DFT results

Compound, Space group, measured, Method, Remark, Calculated band gap Eg [eV]
CH3Br, Cmc21, -, HSE06, -, 5.95
tetragonal La2Pd4ZnSi3 (lanthanum palladium zinc silicide), No. 115, -, r²SCAN, -, 0.00
monoclinic Rb2CaNpTe4 (rubidium calcium neptunium telluride), No. 10, -, r²SCAN+rVV10, -, 0.40
monoclinic Li2CeThTe4 (lithium cerium thorium telluride), No. 10, -, r²SCAN+rVV10, -, 0.00
tetragonal ScV2O4 (scandium vanadium oxide), No. 141, -, HSE06, -, 0.00
NiH6I2, C2/m, -, r²SCAN+rVV10, -, 0.67
SrFeCmHfO6, F-43m, -, r²SCAN+U, -, 2.41
tetragonal Mg30ZnNiO32 (magnesium zinc nickel oxide), No. 123, -, HSE06, -, 5.25
monoclinic Mn2Ta2O7 (manganese tantalum oxide), No. 12, -, r²SCAN+U, -, 3.22
triclinic C21H13BF2N2S, No. 2, -, HSE06, -, 2.01
Hf3Ni4Bi2Sb2, I-42m, -, HSE06, -, 0.77
rhombohedral K2Sr(SO4)2, No. 166, -, HSE06, -, 7.92
CaSc2I6, P-1, -, HSE06, -, 0.97
monoclinic Na3SmY2S6 (sodium samarium yttrium sulfide), No. 12, -, r²SCAN, 4f levels left out, 2.66
monoclinic CuCr2O7·2H2O, No. 14, -, r²SCAN+rVV10, -, 1.35
cubic Sr2CaTeO6, No. 225, "Sr2CaTeO6 (monoclinic double perovskite, P21/c): band gap = 3.75 eV (ceramic, UV-vis diffuse reflectance)", r²SCAN, -, 4.32
rhombohedral Ba6Co2ON6, No. 148, -, HSE06, -, 0.00
orthorhombic Ga2AlN3 (gallium aluminum nitride), No. 44, "Ga2AlN3 (alloy, P63mc): band gap = 4.09 eV (film, photoluminescence peak)", GW (G0W0 from r²SCAN), -, 4.19
monoclinic CdMnI4 (cadmium manganese iodide), No. 12, -, r²SCAN+U+rVV10, -, 2.38
triclinic CoSb2O3Cl2, No. 2, -, HSE06, -, 3.80
hexagonal Nb3B2As, No. 194, -, r²SCAN, -, 0.00
trigonal MnCo3Ge2 (manganese cobalt germanide), No. 164, -, HSE06, -, 0.00
orthorhombic intermetallic Pd5Sn, No. 65, -, r²SCAN, -, 0.00
monoclinic SrAgCdF6 (strontium silver cadmium fluoride), No. 5, -, r²SCAN, -, 1.08
BaAsSe2, C2, -, HSE06, -, 1.93
Dy4Sb3, I-43d, -, r²SCAN+rVV10, 4f levels left out, 0.00
tetragonal intermetallic La5Co2Pt, No. 140, -, r²SCAN, -, 0.00
Sr3LaMn2Ti2O12, P1, -, r²SCAN+U, -, 1.08
triclinic Rb2HgPuCl6 (rubidium mercury plutonium chloride), No. 2, -, HSE06, -, 1.21
Ag6NbF12, R-3, -, r²SCAN, -, 0.00
tetragonal SrAu2SnGe (strontium gold tin germanide), No. 129, -, r²SCAN, -, 0.00
orthorhombic intermetallic SrCaAl2, No. 63, -, r²SCAN, -, 0.00